Calculated properties

r2SCAN+rVV10 run on Bi1 Cs1 Pb2 S2 Se2 in No. 166 finished: atomic volume = 30.1 A^3/atom
r²SCAN run on Mg7 Sc2 in No. 160 finished: atomic volume = 23.2 A^3/atom
r²SCAN run on Al1 Cu8 Gd1 Mg3 Se12 Si3 Te4 in No. 6 finished: atomic volume = 23.6 A^3/atom
BEEF-vdW run on WMoO6 in Pmn21 finished: atomic volume = 14.3 A^3/atom
r²SCAN run on Ni1 Pr4 Sb4 in No. 115 finished: atomic volume = 30.2 A^3/atom
HSE06+D3 run on Bi1 Cl1 S13 Ti6 in No. 146 finished: atomic volume = 21.3 A^3/atom
r²SCAN run on magnesium nitride in No. 60, NSP calculation finished: atomic volume = 11.6 A^3/atom
r²SCAN run on Rb4YSc3S8 in R-3m finished: atomic volume = 25.1 A^3/atom
r²SCAN run on Al2ZrO5 in Cmcm finished: atomic volume = 11.1 A^3/atom
r2SCAN+rVV10 run on K1 S4 Sc3 in No. 166 finished: atomic volume = 19.9 A^3/atom
r²SCAN run on Cu2 Pa1 Rb1 S4 in No. 12 finished: atomic volume = 24.3 A^3/atom
r2SCAN+U+rVV10 run on Pb2NiF6 in I4/mmm finished: atomic volume = 13.3 A^3/atom
r2SCAN+U run on Al2 Cu3 O12 W2 in No. 201 finished: atomic volume = 10.1 A^3/atom
HSE run on ordered LiBa0.5Sr0.5P in No. 164 finished: atomic volume = 23.6 A^3/atom
r²SCAN run on Ag2 Hg2 S4 Si1 Te1 in No. 4 finished: atomic volume = 24.6 A^3/atom
r²SCAN run on B2 C2 Sc1 in No. 55 finished: atomic volume = 9.2 A^3/atom
r2SCAN+rVV10 run on ordered BeTe0.75Se0.25 in No. 121 finished: atomic volume = 21.0 A^3/atom
HSE run on Ba3 Ge2 Te6 in No. 167 finished: atomic volume = 40.4 A^3/atom
r²SCAN run on Ti4Ni5Sb5 in I-4 finished: atomic volume = 18.0 A^3/atom
r²SCAN run on Er5 Ge3 Os1 in No. 193 finished: atomic volume = 22.9 A^3/atom
r2SCAN+rVV10 run on TlInF4 in P21/m finished: atomic volume = 16.4 A^3/atom
r²SCAN run on Na13 Nb4 O17 in No. 2 finished: atomic volume = 12.1 A^3/atom
r2SCAN+rVV10 run on ordered WTe0.5S1.5 in No. 194 finished: atomic volume = 20.1 A^3/atom
HSE run on K3 O13 Si2 Ta3 in No. 189 finished: atomic volume = 13.3 A^3/atom; vs measured: volume 13.34 Å³/atom (diffraction)